Calculations on Y$_3$ScIn$_4$O$_{12}$ (R3) with DFT-PBE yield a volume of 13.6 Å3/atom.
Calculations on In$_3$GaAl$_2$N$_6$ (P1) with DFT-r2SCAN yield a unit cell dimension a of 3.312 Å, a lattice parameter b of 5.387 Å and a lattice parameter c of 8.894 Å.
With DFT-PBEsol, we obtain for Cd$_3$ZnTe$_3$S (R3m) a volume of 30.0 Å3/atom.
With TPSS, we obtain for the V$_\text{Si}^{×}$ defect in silicon dioxide (SiO$_2$) (I$\bar{4}$) (oxygen-rich, 36 atoms/cell) (remark: doubtful: it includes the strain energy of another functional's geometry) an energy of formation of 4.99 eV.
Calculations on the (001) surface of α-PbO2-type stannic oxide (Pbcn) (10.5 Å thick layer) with HSE06@PBE yield an ionization potential of 8.58 eV. Experimentally, SnO2 (rutile, P42/mnm) has an ionisation energy of 8.5 eV.
Calculations on CdZn$_3$Se$_4$ (P$\bar{4}$3m) with r2SCAN+D3(BJ) (remark: doubtful: it includes the strain energy of another functional's geometry) yield a formation energy per atom of -0.78 eV/atom.
With DFT-PBE, we obtain for Co substituting for Ni (site 2 of 3) in PtNi3Si4 (P4mm) (16.7% Co) a density of electronic states g(E) within roughly 0.4 eV on either side of the Fermi level of 0.227 states/eV per atom.
With DFT (LDA), we obtain for the Y$_\text{La}^{×}$ defect in LaYAl$_2$O$_6$ (R32) (40-site supercell, all Δμ = 0 relative to the elemental phases) (remark: doubtful: it includes the strain energy of another functional's geometry) an energy of formation of 0.08 eV.
With GLLB-SC, we obtain for a sheet of α-GeSe (Pnma) (2 layers) a calculated electronic band gap of 1.71 eV. Measurements on GeSe (Pnma) find a band gap of 1.26 eV (nanostructure, 4 layers, diffuse reflectance).
Calculations on L12 NiPt$_3$ with LAK (remark: not the ground state) yield a magnetic moment of 0.56 Bohr magnetons per atom.
Calculations on a neutral Al vacancy (next to 6 Al and 8 Ru) in Ru2Al3 (I4/mmm) (45-atom cell) with LAK yield a density of electronic states g(E) within roughly 0.4 eV on either side of the Fermi level of 0.332 states/eV per atom.
Calculations on Cd substituting for In in InGa2AlAs4 (P-4m2) (1 in 4) with r2SCAN+D3(BJ) (remark: doubtful) yield a total spin magnetic moment of the cell of 0.265 μB and a maximum spin magnetic moment on a single atom of 0.029 μB.
Calculations on the (110) surface of VCoCuAl (P4mm) (7.8 Å film) with DFT-PBE yield a surface energy of 1.78 J/m2.
Calculations on ScInN$_2$ (P4/mmm) with DFT-PBE yield a volume of 12.3 Å3/atom.
With AM05, we obtain for an ultrathin sheet of HfSn$_2$S$_6$ an orientationally averaged effective hole mass (harmonic average) of 0.378 mₑ.
Calculations on the (110) surface of fluorite-type Al2Cu (Fm-3m) (8.1 Å film) with DFT (LDA) yield a density of electronic states g(E) within roughly 0.2 eV on either side of the Fermi level of 0.475 states/eV per atom.
With DFT-PBEsol, we obtain for GeSi$_3$ (R3m) a unit cell dimension a of 3.880 Å, a lattice parameter c of 19.00 Å, a density of 3.155 g cm⁻³, a ⟨d$_{NN}$⟩ of 2.363 Å and a closest contact distance among atoms other than hydrogen of 2.350 Å.
Calculations on the Mo$_\text{Hf}$ defect in cubic Laves phase HfZn$_2$ (on 1 of 8 sublattice sites) with DFT (LDA) yield a density of electronic states g(E) within roughly 0.4 eV on either side of the Fermi level of 0.854 states/eV per atom.
Calculations on the (110) surface of zinc blende aluminum arsenide (F$\bar{4}$3m) (8.0 Å thick layer) with WC (remark: doubtful: it includes the strain energy of another functional's geometry) yield a surface energy of 0.80 J/m2.
Calculations on RbBr (Pm-3m) with DFT (LDA) yield a volume of 31.3 Å3/atom. Measurements on RbBr (Fm-3m) find a volume of 40.65 Å³/atom (diffraction).
With DFT-PBEsol, we obtain for the As$_\text{Se}$ defect in spinel cadmium aluminum selenide (doped with 3.12% arsenic) a total spin magnetic moment of the cell of 0.978 μB and a maximum spin magnetic moment on a single atom of 0.145 μB.
With PET-OMAD-S (machine-learned potential), we obtain for the (11$\bar{2}$0) surface of Ga$_2$Al$_3$As$_4$Sb (R3m) (4.1 Å thick layer) a surface energy of 0.57 J/m2.
With DFT (LDA), we obtain for LaB$_{12}$Pb (P4/mmm) a density of electronic states g(E) within roughly 0.4 eV on either side of the Fermi level of 0.084 states/eV per atom.
With DFT-PBEsol, we obtain for the (001) surface of ThPd (Pnma) (14.5 Å thick layer) a surface energy of 1.56 J/m2.
Calculations on Cd2Hg3ZnSe6 (Cm) with DFT-PBE yield a formation energy per atom of -0.41 eV/atom.
With DFT (LDA), we obtain for a sheet of WCSe (Pmn21) (1 layer) (remark: doubtful: it includes the strain energy of another functional's geometry) a formation energy per atom of 0.51 eV/atom.
Calculations on Hf$_2$TiS$_6$ (C2/m) with DFT-r2SCAN yield an orientationally averaged effective hole mass (harmonic average) of 0.587 mₑ.
With DFT-PBE, we obtain for the Ni$_\text{Sn}$ defect in cubic perovskite strontium stannate (on 1 of 8 sublattice sites) a substitution energy E$_{sub}$ of 3.72 eV.
With SevenNet-l3i5+D3(BJ) (machine-learned potential), we obtain for the N$_\text{O}$ defect (next to 2 Ti) in PZT 50/50 (Pb$_2$ZrTiO$_6$) (Pmm2) (on 1 of 24 sublattice sites) a substitution energy E$_{sub}$ of 4.02 eV.
With DFT-r2SCAN, we obtain for the (100) surface of hafnium titanate (HfTiO$_4$) (I$\bar{4}$m2) (3.9 Å thick layer) a calculated smallest valence-to-conduction band gap at the same k-point of 4.502 eV.
Calculations on an ultrathin sheet of Mo$_2$Te$_3$S (Cm) (N = 3 layers) with HSE06@PBE (remark: doubtful) yield an ionization potential of 4.14 eV.
With DFT-PBE, we obtain for the (100) surface of α-lead(IV) oxide (7.6 Å thick layer) (remark: doubtful: it includes the strain energy of another functional's geometry) a surface energy of 1.26 J/m2.